Calculated properties

Formula & Symmetry & Case & Method & Remark & Result & experimental value \\
\hline
Hg2P3Cl & C2/c & - & r2SCAN+rVV10 & - & density 6.70 g/cm³; signed distance to the hull of all other phases (positive above) -44 meV/atom; cohesive energy (E$_{coh}$) 2.55 eV per atom & - \\
CeTe & Fm-3m & (311) surface & PBE & - & E$_{vac}$ − E$_F$ 3.39 eV & - \\
Y3S7 & Im-3m & - & r2SCAN & - & net magnetic moment μ 0.14 Bohr magnetons per atom & - \\
CrB & Cmcm & (130) surface, no spin & PBE & - & E$_{vac}$ − E$_F$ 4.88 eV & CrB (Cmcm): work function 3.03 eV (298 K) \\
MgCd$_3$Se$_4$ grown cation-first on In$_2$PAs that is strained by +0.5% & - & - & PBE & positive if it keeps its carrier in the second material & VBM offset 1.10 eV & - \\
CaGaGeH(01-11) surface & P3m1 & - & r2SCAN+rVV10 & may be polar & E$_{surf}$ 1.12 J/m^2 & - \\
KCd$_4$P$_3$ & P4/mmm & - & r2SCAN+rVV10 & - & E$_f$ -0.24 eV per atom & - \\
K$_2$Pb$_2$O$_3$ & I2$_1$3 & nitrogen substituting for oxygen & the study of a defect (r2SCAN, against HSE06's band edges, with one trapped carrier's self-interaction removed) & - & ΔH$_f$ of the defect at E$_F$ = E$_{VBM}$ + E$_g$/2 in its most favorable growth limit 2.56 eV; acceptor-related photoluminescence band maximum ħω_max 0.97 eV; classical capture barrier 0.52 eV & - \\
ZrNi$_4$In(100) surface & F-43m & - & r2SCAN & - & E$_{surf}$ 2.12 J/m^2 & - \\
Hf2Au & I4/mmm & (001) surface & r2SCAN & - & E$_{vac}$ − E$_F$ 4.52 eV & - \\
MoSe$_2$:Nb (N_Nb = 10^19.3 cm⁻³, T$_{growth}$ = 1100 °C, anion share = 0.75) & - & - & r2SCAN & in holes, at the solubility limit & doping limit in cm⁻³ (log10) 21.01 & - \\
K2BaTe2 & P-3m1 & - & r2SCAN+rVV10 & - & incompressibility 21 GPa; shear modulus μ 9 GPa; Young modulus 24 GPa & - \\
AuIn(112) surface & Cmcm & - & r2SCAN+rVV10 & - & E$_{vac}$ − E$_F$ 4.36 eV & - \\
ordered USb$_{1.5}$As$_{0.5}$ & P-4m2 & - & r2SCAN & - & E$_f$ -0.57 eV per atom & - \\
Pd2In2O7 & Fd-3m & (110) surface & r2SCAN+rVV10 & - & semilocal ionisation potential IP = E$_{vac}$ − E$_V$ 6.42 eV; CBM depth below vacuum (semi-local functional) 4.27 eV & - \\
NaVN$_2$ & R-3m & - & r2SCAN & - & density 4.16 g/cm³; signed distance to the hull of all other phases (positive above) 172 meV/atom; cohesive energy (E$_{coh}$) 4.57 eV per atom; total density of states (TDOS) at E$_F$ 0.01 per eV per atom & - \\
H in W (10 ppm vacancies, 500°C) & - & - & PBE & - & energy barrier to migration 0.159 eV; trap binding energy 1.29 eV & - \\
Ba$_2$Pt$_2$Cu & Cmce & - & r2SCAN & - & E$_f$ -0.66 eV per atom & - \\
+1%-strained surface with H$_3$CO–Si(O)(O)–Si–CH$_3$ dimers & - & - & PBE & - & strain plus steric repulsion energy 0.75 eV per dimer; IP 3.68 eV & - \\
CsCl-type RhZn & - & - & r2SCAN & - & density 10.50 g/cm³; cohesive energy (E$_{coh}$) 3.89 eV per atom; total density of states (TDOS) at E$_F$ 0.467 per eV per atom & - \\
CrB-type SrSi & Cmcm & - & r2SCAN & - & E$_f$ -0.55 eV per atom & formation enthalpy -103.4 kJ/mol (powder, 298 K, Knudsen effusion mass spectrometry and weight loss) \\
NiAuSb$_2$ & Pnnm & - & r2SCAN & - & density 10.05 g/cm³; cohesive energy (E$_{coh}$) 3.34 eV per atom; total density of states (TDOS) at E$_F$ 0.519 per eV per atom & - \\
Hf2IBr6 & P-1 & - & vdW-DF-cx & - & net magnetic moment μ 0.00 Bohr magnetons per atom & - \\
AlN: AlN with 1 Ge added, and 1 Al and 2 N removed, in charge state −1, structure 0c6dc0 & - & - & PBEsol & - & energy relative to the initial configuration -1.64 eV & - \\